compound	symmetry	case	measured	method	remark	heat of formation [eV/atom]
CaRuO3	I4/mcm	-	-	LDA	doubtful: it includes the strain energy of another functional's geometry	-2.11
Ni7Sn4	P-6m2	-	-	PBEsol	doubtful: it includes the strain energy of another functional's geometry	-0.23
Pb2TiNbO6	P4/mmm	-	-	r²SCAN+rVV10	doubtful: it includes the strain energy of another functional's geometry	-2.44
Cu3Sb2P4	P-43m	-	-	PBE	doubtful: it includes the strain energy of another functional's geometry	0.47
Ba4MnO5	I4/m	-	-	PBE+U	-	-2.60
Nb3Mo3PtAl	Pmm2	-	-	PET-MAD-S 1.6 (machine-learned potential)	-	-0.31
SiGe15	P3m1	-	-	PBEsol	-	0.02
InAlP2	P3m1	-	-	PBE	-	-0.40
CaCu2P2	I4/mmm	-	-	TPSS	doubtful: it includes the strain energy of another functional's geometry	-0.54
NiCoCu2In2	P-6m2	-	-	PBE	-	0.11
RuAl	R-3m	-	RuAl (Pm-3m): formation enthalpy -109 kJ/mol (calorimetry)	MS2	-	-0.34
Ba2AlSbO6	P4/mmm	-	-	r²SCAN+D3(BJ)-ATM	-	-2.70
SnGe2Se3	P4/mmm	-	-	MACE-MPA-0 (machine-learned potential)	-	-0.27
AuAg9In2	P4/mmm	-	-	LDA	doubtful: it includes the strain energy of another functional's geometry	-0.05
Fe2Mn3	I4/mmm	-	-	PET-OMat-S (machine-learned potential)	not the ground state	0.08
InGa5Al2P8	Cm	-	-	PET-OMat-S+D3(BJ) (machine-learned potential)	-	-0.40
PdNi3Si4	Pm	-	-	r²SCAN	doubtful: it includes the strain energy of another functional's geometry	-0.46
In2AlN2Sb	P3m1	-	-	PET-OMat-S (machine-learned potential)	-	-0.30
BiOF	Pbcm	-	-	PBEsol	-	-1.88
Mn3GaN	Pm-3m	spins ferromagnetic	-	LDA	-	-0.50
MnPtNi2	C2/m	-	-	PBEsol	doubtful: it includes the strain energy of another functional's geometry	-0.05
TaNbMo2Al12	Pmmm	-	-	r²SCAN	-	-0.37
CoPS3	C2/m	-	-	rev-vdW-DF2	-	-0.36
GaAl2	P-3m1	-	-	SCAN	doubtful: it includes the strain energy of another functional's geometry	0.02